First-principles data

At the MS1 level, Sn<sub>4</sub>CdSe<sub>2</sub>Te<sub>3</sub> (No. 160) (remark: doubtful: it includes the strain energy of another functional's geometry) shows a formation energy of -0.3 eV per atom.
According to HSE06, RbTlSc<sub>2</sub>S<sub>4</sub> (No. 187) has a formation energy of -1.7 eV per atom.
According to LDA, Co<sub>3</sub>P<sub>2</sub>O<sub>8</sub> (No. 2) has a calculated band gap of 0.0 eV.
According to PET-OMAD-S (machine-learned potential), Hf3Ta3Si4 (Amm2) (+2% uniaxial strain along [100], other dimensions held) has an energy relative to the unstrained cell of 4.440 meV/atom and a uniaxial stress, positive in tension of 4.086 GPa.
At the HSE06 level, CsPdO<sub>6</sub>Cl (No. 149) shows a calculated band gap of 3.1 eV.
According to PBEsol, Li<sub>3</sub>VO<sub>4</sub> (trilithium vanadate) (No. 12) has a formation energy of -2.3 eV per atom.
According to LDA, C7H3ClN2O2 (P-1) (at 4.5 GPa) (remark: doubtful) has a hole mass (harmonic mean over directions) of 2.663 m_e.
Measurements on Li3PO4 (Pnma) find a volume of 9.93 Å³/atom (diffraction). At the PBEsol+D3(BJ) level, Li<sub>3</sub>PO<sub>4</sub> (lithium orthophosphate) (No. 215) shows a volume of 10 Å³ per atom.
According to PBEsol, Fe<sub>2</sub>PtB<sub>2</sub> (No. 127) (lattice fixed to that of Fe<sub>2</sub>NiB<sub>2</sub>) has a density of states within about 0.2 eV of the Fermi level of 0.809 states/eV per atom, a spin polarisation near the Fermi level of -20.69 %, a largest spin moment on one atom of 1.261 μB and an orbital moment of the most magnetic element of -0.001 μB.
As measured, MgFe2O4 (Fd-3m) has a volume of 10.43 Å³/atom (diffraction). According to PBEsol, spinel magnesium ferrite (remark: not the ground state) has a volume of 11 Å³ per atom.
According to PBEsol, In<sub>3</sub>Ga<sub>3</sub>AsSb<sub>5</sub> (No. 25) has a formation energy of 0.0 eV per atom.
At the r2SCAN level, Pb<sub>2</sub>AlGaSn<sub>2</sub>H<sub>2</sub> (No. 156) shows a calculated band gap of 0.0 eV.
At the HSE06 level, CaRuCuSi<sub>2</sub> (No. 119) (-1.5% biaxial strain in (001), no Poisson relaxation) shows a density of states within about 0.2 eV of the Fermi level of 0.441 states/eV per atom.
According to LDA+U, C<sub>12</sub>H<sub>14</sub>MnN<sub>4</sub>O<sub>14</sub> (No. 2) has a net magnetic moment of 0.1 μB per atom.
According to HSEsol, Ba<sub>2</sub>SrTlO (No. 123) has a density of states within about 0.2 eV of the Fermi level of 0.507 states/eV per atom, a shear modulus (Hill average) of 22.32 GPa, a Young's modulus (Hill average) of 55.86 GPa, an elastic constant C11 of 61.72 GPa, an elastic constant C12 of 11.96 GPa and an elastic constant C13 of 32.15 GPa.
According to r2SCAN, VMoF<sub>6</sub> (No. 148) has a volume of 13 Å³ per atom.